{"compound": "ordered Ba0.25Sr0.75Te", "space_group": "P4/mmm", "method": "r²SCAN", "ΔEf [eV/atom]": -2.05}
{"compound": "TlInZnSiTe4", "space_group": "I222", "system": "+1% axial strain in the [100] direction", "method": "SevenNet-l3i5 (machine-learned potential)", "V/N [Å^3/atom]": 32.4}
{"compound": "cubic inverse perovskite Sr3GeO", "experiment": "Sr3GeO (Pnma): volume = 25.73 Å³/atom (diffraction)", "method": "r²SCAN", "V/N [Å^3/atom]": 25.7}
{"compound": "CuAu2 intermetallic", "space_group": "C2/m", "system": "in the unit cell of PdAu2", "method": "SevenNet-l3i5 (machine-learned potential)", "lowest optical phonon frequency at Γ (imaginary shown as negative) [cm^-1]": 38.38}
{"compound": "GaAl3PAs3", "space_group": "Amm2", "system": "-1.5% biaxial strain in the (001) plane", "method": "LDA", "computed direct band gap [eV]": 1.173}
{"compound": "Ti2ZnPb", "space_group": "P4/mmm", "method": "HSEsol", "DOS near EF (about ±0.2 eV) [states/eV per atom]": 0.462, "average Fermi velocity [10⁵ m/s]": 5.578, "G_VRH [GPa]": 72.63, "Young's modulus (Voigt–Reuss–Hill average) [GPa]": 181.0, "elastic constant C11 [GPa]": 184.1, "elastic constant C12 [GPa]": 88.07}
{"compound": "AgCd2InS4 (silver cadmium indium sulfide)", "space_group": "I-42m", "method": "PET-MAD-S 1.6 (machine-learned potential)", "compression modulus [GPa]": 57}
{"compound": "MgCu2SiS3Se", "space_group": "Cm", "method": "HSE06", "computed VBM–CBM gap [eV]": 2.68}
{"compound": "ZnSiO3", "space_group": "Amm2", "experiment": "ZnSiO3 (C2/c): volume = 11.05 Å³/atom (diffraction)", "method": "r²SCAN", "V/N [Å^3/atom]": 13.0}
{"compound": "Na2MnSnS4 (sodium manganese tin sulfide)", "space_group": "I-4", "system": "biaxially strained by +3% in the (001) plane", "method": "r²SCAN", "V/N [Å^3/atom]": 25.1}
{"compound": "ceria (CeO2)", "space_group": "Fm-3m", "system": "-2.4% biaxial strain in the (001) plane", "experiment": "unstrained CeO2 (Fm-3m): density = 7132 kg/m³ (296 K)", "method": "GGA-PBEsol", "density ρ [g/cm^3]": 7.484, "average nearest-neighbor distance [Å]": 2.316, "shortest O–neighbor distance in the first coordination shell [Å]": 2.316, "d_max from O to its first coordination shell [Å]": 2.316, "strain along the (001) plane normal [%]": 1.576}
{"compound": "NiAuSn intermetallic", "space_group": "I4/mmm", "system": "+1.5% axial strain in the [100] direction", "method": "LDA (VWN)", "DOS near EF (about ±0.2 eV) [states/eV per atom]": 0.675}
{"compound": "LiCo2P2", "space_group": "I4/mmm", "method": "RPA@r2SCAN", "ΔEf [eV/atom]": -0.54}
{"compound": "TaHfSi (tantalum hafnium silicide)", "space_group": "Fmmm", "method": "LDA", "ΔEf [eV/atom]": -0.71}
{"compound": "ordered InP0.4As0.6", "space_group": "C2", "experiment": "InP0.4As0.6 (alloy, F-43m): band gap = 0.79 eV (film, 77 K, photoluminescence)", "method": "r²SCAN", "computed direct band gap [eV]": 0.448}
{"compound": "MoNiSi2", "space_group": "P4/nmm", "method": "HSE06", "ΔEf [eV/atom]": -0.54}